DFT results

[PBE+U] srebrodolskite (dicalcium ferrite): spin moment of iron = 3.79 μ_B [experimental value: ordered moment 4.5 μB (for Fe, 4.2 K)]
[optB88-vdW] orthorhombic Fe2CuS3: spin moment of iron = 2.70 μ_B [experimental value: ordered moment 3.2 μB (for Fe, roughly)]
[r2SCAN0] inverse spinel magnesium ferrite (space group Imma, no. 74): spin moment of iron = 4.07 μ_B [experimental value: MgFe2O4 (spinel, Fd-3m): ordered moment 3.89 μB (for Fe, Fe3+ on tetrahedral A site, 14 mol% Mg on A sites, neutron diffraction)]
[r2SCANh] PbO-type iron telluride: spin moment of iron = 3.29 μ_B [experimental value: ordered moment 2 μB (for Fe)]
[BLYP] spinel cadmium ferrite: spin moment of iron = 3.61 μ_B
[DFT-PBE] Ca3Fe2Si3O12 (space group Ia-3d): spin moment of iron = 3.85 μ_B
[PBE0] triclinic FeGeO6H6 (space group P1, no. 1): spin moment of iron = 3.53 μ_B
[LAK] spinel FeCr2S4 (space group Fd-3m): spin moment of iron = 3.41 μ_B, spin moment of chromium = 2.82 μ_B [experimental value: ordered moment 3.69 μB (for Fe, 4 K, neutron powder diffraction), ordered moment 2.9 μB (for Cr, 4.2 K, neutron powder diffraction)]